Computed values

HSE06 gives CdSSe₂Zn₂ (space group Cm, monoclinic) ([100] axis strained uniaxially by +2%) a computed energy gap of 2.0 eV.
GFN1-xTB (tight binding) predicts that In₄NP₃ (space group Cm, monoclinic) has a mean atomic volume of 24 Å3/atom.
MEAM (force field) gives L12 FePd₃ (space group Pm3̄m, cubic) (remark: without LO-TO splitting) a highest optical phonon frequency at Γ of 195 1/cm.
HSE06 predicts that AlCu₂ (space group Cmmm, orthorhombic) (remark: doubtful: it relaxed to a cell whose proportions differ from the given one's by over 8%) has a DOS near E_F (about ±0.2 eV) of 0.160 states/eV per atom.
As measured, unstrained SnS (orthorhombic, Pnma) has a smallest direct gap of 1.3 eV (bulk). optB88-vdW gives herzenbergite (tin monosulfide) (-3.6% biaxial (010) strain at constant perpendicular cell length) a computed direct gap E_g,dir of 0.984 eV.
HSE06 gives HfTi4Mn (space group C2/m) a Debye temperature (elastic) of 440.1 K.
When LaAlO3 (R-3c) is measured, the electronic permittivity is 4.51 (perovskite, single crystal, FTIR reflectivity with factorized TO-LO fit) and the refractive index is 2 (single crystal, at 611 nm). r²SCAN+D4 gives rhombohedral LaAlO3 (space group R-3c) an average ε_∞ of 4.401, a mean long-wavelength refractive index of 2.098 and a Δn (n_e − n_o) of -0.012.
r2SCAN gives hexagonal zirconium monoxide (space group P6̄2m, hexagonal) a density of 6.918 g/cm^3, a ⟨d_NN⟩ of 2.184 Å, an a-axis length of 5.284 Å, a c of 3.193 Å and a first-shell ⟨d⟩ at the Zr site of 2.240 Å.
r²SCAN+rVV10 gives Cr₂F₆Sr (space group P3̄1m, trigonal) an E_form of -3.1 eV atom⁻¹.
PET-OMAD-S (machine-learned potential) gives TiV2Ga3 (space group Cmmm) (remark: without LO-TO splitting) a highest optical phonon frequency at Γ of 306 1/cm.
PBEsol predicts that CaCoGeSi₂ (space group I4mm, tetragonal) has a C33 of 189.7 GPa, a C44 of 48.24 GPa, a Poisson's ratio (Voigt–Reuss–Hill average) of 0.316, a longitudinal sound velocity v_l (polycrystalline) of 5.924 km s⁻¹, a S-wave velocity of the polycrystalline material of 3.074 km s⁻¹ and a Debye temperature (elastic) of 406.0 K.
HSE06 gives Lu₃O₄S₃Sc (space group Amm2, orthorhombic) an E_form of -3.0 eV atom⁻¹.
PBEsol gives Ti2Pt2SiGe (space group P-4m2) a K_0 of 174 GPa.
HSE06 predicts that Ca₂LaSe₆Ta (space group R3̄, rhombohedral) has a computed energy gap of 1.4 eV.
PBEsol gives LaYCu2O4 (space group P-3m1) a conduction-band effective mass of 0.85 m₀.
LAK predicts that Al₃PdRu₂ (space group Cmmm, orthorhombic) has a DOS near E_F (about ±0.2 eV) of 0.191 states/eV per atom.
Experiment gives N2 (Pa-3) an optical gap of 8.5 eV (film, 6 K, VUV absorption). rev-vdW-DF2 gives nitrogen (N) (space group Cmcm, orthorhombic) ([010] axis strained uniaxially by -1.5%) a computed direct gap E_g,dir of 6.862 eV.
r2SCAN gives As₃B₇N₄ (space group I4̄m2, tetragonal) a mean atomic volume of 9 Å3/atom.
Measurements on CuAlSe2 (I-42d) find a volume of 21.54 Å³/atom (diffraction). MS-B86bl predicts that copper aluminum diselenide (CuAlSe₂) (space group P3m1, trigonal) has a mean atomic volume of 22 Å3/atom.
r2SCAN predicts that MoRuTiV (space group F4̄3m, cubic) (with the lattice vectors of TiVMoCo) has a room-temperature resistivity of 12 micro-ohm cm.
HSE06 gives AlCu₄Zn₂ (space group I4/mmm, tetragonal) a DOS near E_F (about ±0.2 eV) of 0.227 states/eV per atom.
BEEF-vdW gives NiV₄Zn (space group P4/mmm, tetragonal) a lowest zone-center optical phonon frequency (negative if imaginary) of 69.66 1/cm.
revTPSS gives cesium tantalate (CsTaO₃) (space group R3̄, rhombohedral) (remark: doubtful: it includes the strain energy of another functional's geometry) an E_form of -2.5 eV atom⁻¹.
HSE06 gives Al₂N₅Sb₃ (space group I4̄m2, tetragonal) a computed energy gap of 0.0 eV.
r²SCAN+rVV10 gives tetradymite Bi₂STe₂ ([112̄0] axis strained uniaxially by -1%) a lowest zone-center optical phonon frequency (negative if imaginary) of 36.12 1/cm.
r2SCAN gives Cl₄F₂Rb₂Si (space group C2/m, monoclinic) a static dielectric constant ε_0 of 5.
SCAN gives K₂O₆RuTa (space group Fm3̄m, cubic) (remark: not the ground state; doubtful: the run may have ended in a false, metastable or unconverged electronic or spin state) a DOS near E_F (about ±0.2 eV) of 0.566 states/eV per atom and a largest atomic spin magnetic moment of 0.000 μ_B.
When unstrained BeO (P42/mnm) is measured, the volume is 6.97 Å³/atom (diffraction). Tersoff (force field) predicts that BeO (space group P42/mnm) (+1.5% biaxial strain in the (110) plane) has a mean atomic volume of 8 Å3/atom.
MACE-MPA-0 (machine-learned potential) gives AgHfPd2 (space group P4/mmm) a G_VRH of 48.92 GPa, a Hill Young's modulus E_H of 131.7 GPa, a C11 of 183.6 GPa, a C12 of 146.2 GPa, a C13 of 106.0 GPa and a C33 of 200.9 GPa.
HSE06 predicts that lithium monoboride (LiB) (space group P6₃/mmc, hexagonal) (with the lattice vectors of IrB) (remark: without LO-TO splitting) has a highest optical phonon frequency at Γ of 608 1/cm.
MGGAC gives SrCoS2O8 (space group C2/m) (on the lattice of BaCoS2O8) a computed energy gap of 2.3 eV.
HSE06 gives GaInMnTe₄ (space group I4̄, tetragonal) (remark: not the ground state) an E_form of -0.5 eV atom⁻¹.